Calculated properties

Task: estimate the PBEsol result for BaTiO3 (Amm2) (+3% biaxial strain in the (001) plane).
Answer: theoretical band gap 2.1 eV
Experiment gives unstrained BaTiO3 (tetragonal, P4mm) a band gap of 3.3 eV.

Task: estimate the PBE result for ordered Sn0.5Si0.5O2 (Fmmm).
Answer: theoretical band gap 2.4 eV

Q: What does PBEsol give for Cu3CTe (Amm2) (on the lattice of Cu3CSe)?
A: The theoretical band gap is 0.0 eV.

Q: What does HSEsol give for MoTe2 (P21/m)?
A: The theoretical band gap is 0.0 eV.
Experimentally, MoTe2 (P21/m) has a band gap of 0.01 eV (film, 1 layer, Arrhenius fit of resistance near charge neutrality).

Task: estimate the SCAN result for a sheet of Ga4Se3S (+1% biaxial strain in its plane).
Answer: theoretical band gap 2.4 eV

Q: What does revPBE give for GaGeSbTe4 (I-4m2)?
A: The theoretical band gap is 0.0 eV.

Q: What does PBEsol+D3 give for GaIn2Sb3 (I-4m2)?
A: The theoretical band gap is 0.0 eV.

Q: What does r2SCAN give for ZrS2 (Fm-3m) (remark: doubtful: so small a gap may close between the k-points)?
A: The theoretical band gap is 0.0 eV.
When ZrS2 (P-3m1) is measured, the band gap is 1.78 eV (single crystal, optical absorption).

Q: What does GW (G₀W₀@PBE) give for 2H-ZnS (started as wurtzite)?
A: The theoretical band gap is 3.2 eV.
Experiment gives it a band gap of 3.91 eV (2H, 2 K, gap at Gamma).

Q: What does vdW-DF give for Co5NbTa2Ti2 (P4/mmm)?
A: The theoretical band gap is 0.0 eV.

Task: estimate the mBJ result for Ga2InLuO6 (R3).
Answer: theoretical band gap 4.6 eV

Task: estimate the optB86b-vdW result for ordered PbHf0.5Ti0.5O3 (P4/mmm) (at 3 GPa).
Answer: theoretical band gap 1.7 eV

Q: What does HSE06@PBE give for monoclinic HfO2 (P21/c)?
A: The theoretical band gap is 5.9 eV.
When HfO2 (P21/c) is measured, the band gap is 5.9 eV.

Q: What does r2SCAN give for Nb2TaN3 (Amm2)?
A: The theoretical band gap is 0.0 eV.

Task: estimate the PBE result for NbZr2O6 (Immm) (at 4 GPa).
Answer: theoretical band gap 0.0 eV

Task: estimate the PBE result for wurtzite CdSe (P63mc) (-2.4% biaxial strain in the (0001) plane).
Answer: theoretical band gap 0.5 eV
In the lab, unstrained CdSe (hexagonal, P63mc) shows a band gap of 1.7 eV.

Task: estimate the HSE06 result for HfSSe (C2/m) (at 3 GPa) (remark: doubtful: the step to a band edge, which was taken from another method's bands, may not hold here).
Answer: theoretical band gap 0.6 eV

Task: estimate the HSE06 result for PbSnSe2 (R-3m) (remark: doubtful: the step to a band edge, which was taken from another method's bands, may not hold here).
Answer: theoretical band gap 0.0 eV

Task: estimate the HSE06@PBE result for cubic Na3SbS4 (at 2 GPa).
Answer: theoretical band gap 3.1 eV

Task: estimate the revPBE result for TlZnScC2 (P-4m2) (at 20 GPa).
Answer: theoretical band gap 0.0 eV

Q: What does HSE06@PBE give for Ca2SbPO6 (Fm-3m) (at 8 GPa)?
A: The theoretical band gap is 2.9 eV.

Task: estimate the PBE result for CSi3O8 (C2/m).
Answer: theoretical band gap 3.2 eV

Q: What does PBE0@PBE give for ordered Ta0.5Nb0.5SbO5 (Pm)?
A: The theoretical band gap is 3.8 eV.

Q: What does PBE give for Hf3Ge2 (P4/mbm) (+3.6% uniaxial strain along [110])?
A: The theoretical band gap is 0.0 eV.
Measurements on unstrained Hf3Ge2 (P4/mbm) find a band gap of 0 eV (metallic, no gap).

Q: What does TASK give for wurtzite GaP (+1.5% uniaxial strain along [1-100])?
A: The theoretical band gap is 2.2 eV.
In the lab, GaP (P63mc) shows a band gap of 2.19 eV (nanostructure, film, 10 K, photoluminescence excitation).

Q: What does PBE give for a 2D slab of Ti2HfSe6 (-1.2% uniaxial strain in its plane, at right angles to a shortest lattice vector)?
A: The theoretical band gap is 0.0 eV.

Task: estimate the MS2 result for ordered AlP0.5As0.5 (C2).
Answer: theoretical band gap 1.8 eV

Q: What does rSCAN give for a 2D slab of SnTiTeSSe2?
A: The theoretical band gap is 0.2 eV.

Task: estimate the PBEsol result for RuZrSr2O6 (I4/m) (at 4.5 GPa).
Answer: theoretical band gap 0.0 eV

Task: estimate the HSE06 result for 1T-MoS2.
Answer: theoretical band gap 0.0 eV

Task: estimate the TPSS result for cubic PbTiO3 (Pm-3m) (started as Pm-3m).
Answer: theoretical band gap 1.6 eV

Q: What does LDA give for SnPbO3 (Amm2)?
A: The theoretical band gap is 0.7 eV.
As measured, SnPbO3 (Fd-3m) has a band gap of 2.8 eV (powder, UV-vis diffuse reflectance).